Computed values

| formula | symmetry | case | theory | remark | result | measured |
|---|---|---|---|---|---|---|
| InTi<sub>3</sub>O | Pm-3m | - | PBEsol+DMFT | - | largest lasting moment of a d shell in the paramagnet 0.413 μB; largest instantaneous moment of a d shell 1.668 μB; mass enhancement of the quasiparticles 1.464 | - |
| Co<sub>3</sub>Cr | Pm-3m | - | GGA-PBEsol | - | density of states within about 0.2 eV of the Fermi level 1.466 states/eV per atom; mean Fermi velocity 2.109 10⁵ m/s | - |
| InMnCo<sub>2</sub> | Fm-3m | - | r²SCAN | - | volume 13.5 Å³ per atom | - |
| PdNiGe | P4/nmm | +1.5% biaxial strain in the (110) plane, other dimensions held | HSE12s | - | calculated band gap 0.00 eV | - |
| ordered Sc<sub>0.75</sub>In<sub>0.25</sub>N | Pm-3m | - | GGA-PBEsol | - | volume 11.5 Å³ per atom | - |
| Ga<sub>3</sub>Fe<sub>2</sub>Ti<sub>3</sub> | P-62m | - | SevenNet-l3i5 (machine-learned potential) | - | volume 13.9 Å³ per atom | - |
| Cr<sub>2</sub>Ti | Fd-3m | - | HSEsol | - | volume 12.7 Å³ per atom | Cr2Ti (P63/mmc): volume 14.05 Å³/atom (diffraction) |
| SnCaTe<sub>2</sub> | P4/mmm | - | revTPSS | - | volume 32.1 Å³ per atom | - |
| ordered Ca<sub>2</sub>Se<sub>0.5</sub>S<sub>2.5</sub> | Cm | keeping the Ba<sub>4</sub>SeS<sub>5</sub> lattice | GGA-PBEsol | doubtful: a control may not isolate what it is meant to, or may not be quite as described | mean electronic relative permittivity 6.657 | - |
| ZnPt<sub>2</sub>Ba<sub>2</sub> | R-3m | - | HSE06 | - | elastic constant C11 60.26 GPa; elastic constant C12 22.56 GPa; elastic constant C13 3.54 GPa; elastic constant C33 22.04 GPa; elastic constant C44 -2.76 GPa | - |
| AgCuGa2O4 | P-6m2 | - | mBEEF | - | volume 11.6 Å³ per atom | - |
| CuS | P6<sub>3</sub>mc | biaxially strained by +2.4% in the (0001) plane | r²SCAN | - | density of states within about 0.4 eV of the Fermi level 0.803 states/eV per atom; energy relative to the unstrained cell 7.751 meV/atom; mean in-plane stress, positive in tension 2.910 GPa | - |
| Bi<sub>2</sub>TeO<sub>6</sub> | Ccce | - | MACE-MPA-0+D3(BJ) (machine-learned potential) | - | volume 14.6 Å³ per atom | - |
| vacancy-ordered double perovskite SnRb<sub>2</sub>Cl<sub>6</sub> | - | - | r²SCAN | - | calculated smallest direct gap 3.047 eV | optical gap 4.42 eV (powder, diffuse reflectance) |
| SnNiIn | F-43m | - | PET-OMat-S (machine-learned potential) | - | volume 20.2 Å³ per atom | - |
| Zn<sub>3</sub>Cd<sub>2</sub>MgSe<sub>6</sub> | Cm | - | HSE06 | - | mean distance from the Se site to its 4 nearest neighbours 2.553 Å | - |
| HfPd<sub>3</sub> | Pm-3m | - | PET-OMAD-S (machine-learned potential) | - | volume 15.5 Å³ per atom | HfPd3 (P63/mmc): volume 15.57 Å³/atom (diffraction) |
| LaTeCl | Pnma | - | r²SCAN | - | lattice constant a 8.007 Å; lattice constant b 4.544 Å; lattice constant c 9.472 Å; density 5.820 g/cm³; mean distance to the nearest neighbour 3.119 Å | a = 7.952, b = 4.508, c = 9.404 Å (X-ray diffraction, on the paper's own axes) |
| CuGeF<sub>6</sub> | P-1 | biaxially strained by -1.5% in the (001) plane | r²SCAN | - | net moment 0.12 μB per atom | - |
| NiRu | P-3m1 | - | PET-OMat-S (machine-learned potential) | - | energy of formation 0.11 eV per atom | - |
| InN | P-6m2 | - | WC | - | density of states within about 0.2 eV of the Fermi level 0.247 states/eV per atom; mean Fermi velocity 3.690 10⁵ m/s | - |
| InRbCs<sub>2</sub>I<sub>4</sub> | P2/m | - | GGA-PBEsol | - | elastic Debye temperature 101.2 K | - |
| Al<sub>2</sub>CaTe<sub>2</sub>Se<sub>2</sub> | Pnc2 | - | GGA-PBEsol | - | transverse speed of sound in a polycrystal 2.005 km/s; elastic Debye temperature 220.5 K | - |
| CuPtMo<sub>6</sub> | Pm-3 | - | EAM (force field) | without LO-TO splitting | top optical phonon 346 cm⁻¹ | - |
| TaNa<sub>3</sub>SeS<sub>3</sub> | Cm | - | SevenNet-0 (machine-learned potential) | - | bulk modulus 21 GPa | - |
| YAgSeS | Cm | - | HSE06 | - | energy of formation -1.49 eV per atom | - |
| hexagonal Gd2O3 | P-3m1 | +3.38% shear strain between [1-100] and [0001] | PBEsol+D3(BJ)+U | - | net moment 2.80 μB per atom | - |
| ZrNi2Cu | I-4m2 | - | GGA-PBEsol | - | energy of formation -0.34 eV per atom | - |
| Cd2HgZnS4 | P3m1 | - | r²SCAN | - | volume 24.0 Å³ per atom | - |
| AlNiCo<sub>2</sub> | P4/mmm | - | PBEsol+DMFT | - | largest lasting moment of a d shell in the paramagnet 0.837 μB; largest instantaneous moment of a d shell 1.582 μB; mass enhancement of the quasiparticles 2.286 | - |
| In | I4/mmm | (100) biaxial strain, ε<sub>∥</sub> = +3%, ε<sub>⊥</sub> = 0 | HSE06 | - | density of states within about 0.2 eV of the Fermi level 0.396 states/eV per atom; mean Fermi velocity 16.80 10⁵ m/s | - |
| Ga<sub>2</sub>PdLaSi | Imm2 | - | HSE06 | - | volume 19.0 Å³ per atom | - |